Simulation summary

- CoPt2 in I41/amd, (001) surface: r2SCAN meta-GGA surface energy 2.1 J/m²
- barium dititanate (BaTi₂O₅) in Pnma, no. 62: r2SCAN+U shear modulus 56 GPa, Young's modulus 144 GPa
- calcium titanium fluoride (CaTiF₅) in C2/c, no. 15: r2SCAN meta-GGA volume 15 Å³ per atom [experiment: volume = 14.94 Å³/atom (293 K, diffraction)]
- yttrium gold silicide (YAu₂Si₂) in I4/mmm, no. 139: r2SCAN meta-GGA net moment 0.0 μB per atom
- Ta₃Pd intermetallic in Pm3̄n, no. 223: r2SCAN meta-GGA shear modulus 96 GPa, Young's modulus 251 GPa
- scandium palladium telluride (Sc₆PdTe₂) in P6̄2m, no. 189: r2SCAN meta-GGA volume 22 Å³ per atom
- (101̄0) Sc₂SnC MAX phase surface: RPBE (remark: on (10−10), nearest to C) energy of N2's fragments side by side in RPBE -0.98 eV
- scandium tin antimonide (Sc₂SnSb) in Cmcm, no. 63, interstitial nitrogen atom: r2SCAN meta-GGA binding energy of one added N atom 0.64 eV, volume that one added N atom takes up 9.4 Å³, change of the cell's net moment with one N atom added 0.00 μB
- PuIn₅ intermetallic in Cmmm, no. 65: r2SCAN meta-GGA net moment 0.0 μB per atom
- neodymium cobalt silicide (NdCo₉Si₄) in I4/mcm, no. 140, (001) facet: r2SCAN meta-GGA surface energy 2.3 J/m²
- MgCdZn2S4 in Pc: r2SCAN+rVV10 shear modulus 25 GPa, Young's modulus 66 GPa
- CrCoP in Pnma: r2SCAN meta-GGA bulk modulus 102 GPa
- (010) GeV₃O₉ surface in Cc, no. 9: r2SCAN+U (remark: with the H2O split) adsorption energy of H2O on a metal or metalloid ion -2.03 eV, adsorption energy of CO on a metal or metalloid ion less that of H2O 1.10 eV
- Zn2InAsTe2 in P3m1: r2SCAN meta-GGA energy of formation -0.5 eV per atom
- calcium magnesium germanide (CaMgGe) in Pnma, no. 62: G₀W₀@r2SCAN (with r2SCAN's spin-orbit coupling added) computed least direct gap by G0W0 with spin-orbit coupling 0.61 eV, computed excess of the least direct gap over the band gap by G0W0 with spin-orbit coupling 0.12 eV
- mercury beryllium sulfide (HgBeS₂) in I4̄2d, no. 122, neutral vacant sulfur site, S-rich conditions: r2SCAN meta-GGA defect formation energy 1.9 eV
- (110) Er₂TeO₆ surface in P4₂/mnm, no. 136: r2SCAN meta-GGA (remark: 4f levels left out) ionization potential 6.6 eV
- (100) B₁₆SbAs₈P₇ surface in I4̄, no. 82: r2SCAN meta-GGA surface energy 2.0 J/m²
- NbGeSb in P4/nmm, no. 129: r2SCAN meta-GGA density 8.31 g/cm³, energy above competing phases -47 meV/atom, cohesive energy 4.66 eV/atom, states at Fermi level 0.23 per eV per atom
- zirconium aluminum carbide (Zr₂Al₃C₄) in P6₃/mmc, no. 194: r2SCAN meta-GGA surface energy of the lowest termination of the easiest face 1.52 J/m², work function of the lowest termination of the easiest face 4.27 eV
- Hf₄C₃P in R3̄m, no. 166: r2SCAN meta-GGA bulk modulus 214 GPa
- Sr₅Pt₂Zn₅ intermetallic in Cmcm, no. 63: r2SCAN meta-GGA volume 27 Å³ per atom
- scandium copper germanide (Sc₃CuGe₃) in C2/m, no. 12, (101̄) facet: r2SCAN+rVV10 surface energy 1.6 J/m²
- Cu2CdGeTe2S2 in C2, interstitial Cl: the study of a defect in HSE06 (with r2SCAN's lattice and size correction) defect's donor level by HSE06, below the conduction-band bottom 0.70 eV, defect's acceptor level by HSE06, above the valence-band top 0.50 eV, defect's deepest level by HSE06, from the nearer band edge 0.50 eV
- Ta₄Ni₃ intermetallic in P6/mmm, no. 191: DFT (PBEsol) bulk modulus 230 GPa
- niobium zinc nitride (Nb₃Zn₃N) in Fd3̄m, no. 227, (311) facet: r2SCAN meta-GGA surface energy 2.3 J/m²
- V₃Ni₁₂Al intermetallic in P6̄m2, no. 187: r2SCAN meta-GGA bulk modulus 228 GPa
- (112̄2) V₅Si₃B surface in P6₃/mcm, no. 193: r2SCAN meta-GGA surface energy 2.7 J/m²
- BeSnP2 in I-42d, (111) surface: r2SCAN+rVV10 (remark: may be polar) surface energy 1.3 J/m²
- erbium nickel silicide (Er₂Ni₃Si₅) in Ibam, no. 72: r2SCAN meta-GGA energy of formation -0.8 eV per atom
- titanium niobium oxide (Ti₂NbO₆) in P4₂/mnm, no. 136: PBE0 largest atomic moment 0.64 μB, magnetisation 0.00 T, lead of parallel spins over the best other order -7 meV per magnetic atom
- titanium germanide (Ti₃Ge) in I4̄, no. 82: r2SCAN meta-GGA elongation of the equilibrium shape 1.02, flatness of the equilibrium shape 1, share of the equilibrium shape on its main form of face 20 %, mean surface energy of the equilibrium shape 1.90 J/m², formation energy of a 5 nm particle -0.242 eV per atom, sphericity of the equilibrium shape 0.97